{"formula": "orthorhombic In4PAs3", "sg": "No. 35", "xc": "PBE", "E_form [eV per atom]": -0.24}
{"formula": "orthorhombic YIn2N3", "sg": "No. 71", "xc": "WC", "calculated lowest direct bandgap [eV]": 0.622}
{"formula": "orthorhombic Pb4SSeTe2", "sg": "No. 25", "case": "(001)-plane biaxial strain: -0.8%", "xc": "PET-MAD-S 1.6 (machine-learned potential)", "strain energy per atom [meV/atom]": 0.992, "mean in-plane stress (negative in compression) [GPa]": -0.622}
{"formula": "orthorhombic Li5PS4Cl2", "sg": "No. 38", "case": "+1.5% axial strain in the [010] direction", "xc": "LDA", "atomic volume [A^3/atom]": 17.4}
{"formula": "rhombohedral Hf5CP4", "sg": "No. 166", "xc": "MACE-MPA-0 (machine-learned potential)", "lowest zone-center optical phonon frequency (negative if imaginary) [cm-1]": 48.56}
{"formula": "tetragonal CaAl2PbO6", "sg": "No. 123", "xc": "MACE-MPA-0 (machine-learned potential)", "atomic volume [A^3/atom]": 11.0}
{"formula": "GaN", "case": "(0001)-plane biaxial strain: +1%", "observed": "unstrained GaN (P63mc): electron mass 0.22 m_e (300 K, experimental literature value)", "xc": "GLLB-SC", "conduction-band effective mass [m0]": 0.19}
{"formula": "ilmenite-type MnGeO3", "observed": "MnGeO3 (Pbca): volume 12.07 Å³/atom (diffraction)", "xc": "PBEsol", "atomic volume [A^3/atom]": 10.4}
{"formula": "PtIn2", "sg": "Fm-3m", "observed": "volume 21.48 Å³/atom (diffraction)", "xc": "LDA", "atomic volume [A^3/atom]": 20.8}
{"formula": "anatase-type SnO2", "observed": "SnO2 (P42/mnm): band gap 3.6 eV (bulk)", "xc": "WC", "calculated lowest direct bandgap [eV]": 1.978}
{"formula": "SnGeO2", "sg": "Pmc21", "xc": "rev-vdW-DF2", "atomic volume [A^3/atom]": 17.4}
{"formula": "orthorhombic ScInN2", "sg": "No. 31", "xc": "PBEsol", "conduction-band effective mass [m0]": 0.34}
{"formula": "trigonal MgHgSeTe", "sg": "No. 156", "xc": "SevenNet-0 (machine-learned potential)", "polycrystalline shear modulus in the Voigt-Reuss-Hill approximation [GPa]": 9.84, "VRH Young's modulus [GPa]": 27.19, "C11 [GPa]": 47.39, "C12 [GPa]": 32.28, "C13 [GPa]": 30.82, "C33 [GPa]": 65.18}
{"formula": "rhombohedral Hf3Ti2N5", "sg": "No. 166", "xc": "revPBE", "DOS within ~0.2 eV of EF [states/eV per atom]": 0.383}
{"formula": "trigonal AlBN2", "sg": "No. 156", "case": "(0001)-plane biaxial strain: +1.5%", "xc": "HSE06@PBE", "calculated band gap [eV]": 5.74}
{"formula": "FeCoB", "sg": "Ima2", "case": "+0.75% biaxial strain in the (001) plane", "xc": "MACE-MPA-0 (machine-learned potential)", "atomic volume [A^3/atom]": 8.9}
{"formula": "monoclinic TaNbN2", "sg": "No. 10", "xc": "LAK", "DOS within ~0.4 eV of EF [states/eV per atom]": 0.368}
{"formula": "hexagonal CrTaS4", "sg": "No. 187", "xc": "rev-vdW-DF2", "atomic volume [A^3/atom]": 17.7}
{"formula": "rhombohedral CoNiO2", "sg": "No. 166", "case": "(0001)-plane biaxial strain: -3.6%", "xc": "rigid-ion Morse (force field)", "atomic volume [A^3/atom]": 8.9}
{"formula": "tetragonal S2MoO9", "sg": "No. 123", "xc": "PET-MAD-S 1.6 (machine-learned potential)", "lowest zone-center optical phonon frequency (negative if imaginary) [cm-1]": -593.0}
{"formula": "monoclinic Fe3Pt2Ni5", "sg": "No. 12", "case": "(001)-plane biaxial strain: +4.5%", "xc": "EAM (force field)", "strain energy per atom [meV/atom]": 10.00, "mean in-plane stress (negative in compression) [GPa]": 0.262}
{"formula": "β-Ge3N4", "xc": "HSE06@PBE", "calculated band gap [eV]": 3.63}
{"formula": "trigonal Pb3SiSe", "sg": "No. 156", "xc": "vdW-DF-cx", "DOS within ~0.2 eV of EF [states/eV per atom]": 0.509}
{"formula": "trigonal GaAlN2", "sg": "No. 156", "case": "+3% axial strain in the [0001] direction", "xc": "PBEsol", "atomic volume [A^3/atom]": 11.1}
{"formula": "NaCl", "observed": "formation enthalpy -411 kJ/mol, or -2.13 eV/atom (298 K, bomb calorimetry)", "xc": "MACE-MPA-0 (machine-learned potential)", "E_form [eV per atom]": -1.91}
{"formula": "cubic TiCoBi", "sg": "No. 216", "xc": "PBEsol", "remark": "without LO-TO splitting", "top zone-centre optical mode [cm-1]": 244}
{"formula": "cubic antiperovskite Ca3SnO", "xc": "PBEsol", "polycrystalline shear modulus in the Voigt-Reuss-Hill approximation [GPa]": 50.06, "VRH Young's modulus [GPa]": 117.5, "C11 [GPa]": 119.3, "C12 [GPa]": 30.29, "C44 [GPa]": 54.15}
{"formula": "HfO2", "sg": "Pa-3", "xc": "PBEsol", "remark": "doubtful", "mean NN distance [Å]": 2.093, "a [Å]": 5.127, "⟨dNN⟩ (Hf site, 6-fold coordination) [Å]": 2.093}
{"formula": "orthorhombic AgAl", "sg": "No. 59", "xc": "PBE", "a [Å]": 3.098, "b-axis lattice constant [Å]": 3.932, "unit-cell edge length c [Å]": 5.529, "theoretical density [g/cc]": 6.649, "mean NN distance [Å]": 2.718, "shortest Ag–neighbor distance in the first coordination shell [Å]": 2.718}
{"formula": "TiSi2O6", "sg": "C222", "case": "at 6 GPa", "xc": "PBE", "a [Å]": 5.108, "b-axis lattice constant [Å]": 9.271, "unit-cell edge length c [Å]": 5.815, "theoretical density [g/cc]": 2.413, "mean NN distance [Å]": 1.640, "shortest O–neighbor distance in the first coordination shell [Å]": 1.615}
{"formula": "antiperovskite La3AlN", "xc": "PET-MAD-S 1.6 (machine-learned potential)", "B0 [GPa]": 65}
{"formula": "1T-HfSe2", "xc": "PBE+D3(BJ)", "lowest zone-center optical phonon frequency (negative if imaginary) [cm-1]": 94.56}